Crystal & Symmetry & System & Method & Calculated bandgap [eV] & experiment \\
\hline
trigonal MgCdZn4O6 & P3m1 & - & revTPSS & 0.29 & - \\
InTe & P-6m2 & - & DFT-PBE & 0.20 & InTe (I4/mcm): band gap = 0.22 eV (polycrystal, optical absorption) \\
trigonal Sr2TiCrTe6 & P-3m1 & - & DFT-PBE & 0.00 & - \\
SnO2 & Fd-3m & - & GW (G0W0 from PBEsol) & 3.75 & SnO2 (P42/mnm): band gap = 3.6 eV (n-type) \\
cubic Li2Ca & Fd-3m & - & DFT-PBEsol & 0.00 & - \\
monoclinic LuScTaNbO8 & P2 & - & DFT-PBE & 3.73 & - \\
cubic NaBaCeAsO6 & F-43m & (001)-plane biaxial strain: -3% & PBE+D3 & 1.98 & - \\
orthorhombic Pd5AuSn2 & Amm2 & - & WC+SOC & 0.00 & - \\
BAl3N2P2 & Pm & - & HSE06@PBE & 1.42 & - \\
trigonal Ga4TeSe3 & P3m1 & +1% [0001] uniaxial strain & r2SCAN+D3(BJ) & 0.94 & - \\
rhombohedral Li2HfMoO6 & R3 & - & DFT (LDA) & 2.46 & - \\
orthorhombic BaPbZr2O6 & Amm2 & (100)-plane biaxial strain: -3% & GLLB-SC & 6.11 & - \\
rhombohedral ScSbSe2Te & R3m & +0.75% [1-100] uniaxial strain & HSEsol & 0.72 & - \\
orthorhombic HfWO5 & Pmc21 & at the lattice parameters of TiWO5 & HSEsol & 2.08 & - \\
2H-WSe2 & P63/mmc & at 2 GPa & PBEsol0 & 1.83 & WSe2 (P63/mmc) at ambient pressure: band gap = 1.2 eV (indirect) \\
triclinic Ga4PAsSb2 & P1 & Cm ordering, 46% unlike pairs & DFT-HSE06 & 0.00 & - \\